Calculated properties

Compound & Symmetry & System & Method & Remark & Highest zone-center phonon frequency [cm-1] & experimental value \\
\hline
NbNiCuAl & F-43m & - & HSE06 & without LO-TO splitting & 289 & - \\
FePtAl2 & P4/mmm & - & PBEsol & without LO-TO splitting & 451 & - \\
rock-salt PbS & - & - & LDA & without LO-TO splitting & 80 & highest zone-centre phonon = 65.04 cm⁻¹ (300 K, zone-centre TO phonon) \\
MgGaAlSeS2Te & P1 & -0.8% biaxial strain parallel to (001) & r2SCAN & without LO-TO splitting & 430 & - \\
AlB2N3 & Cmc21 & external pressure of 8 GPa & PBEsol & without LO-TO splitting & 1133 & - \\
BaCu2HfTe4 & I222 & - & PBEsol & without LO-TO splitting & 240 & - \\
ZrTiSnS6 & P3m1 & +2% uniaxial strain along [11-20] & rVV10 & without LO-TO splitting & 343 & - \\
ordered Zn0.5Hg0.5PbO3 & R3 & - & r2SCAN & without LO-TO splitting & 575 & - \\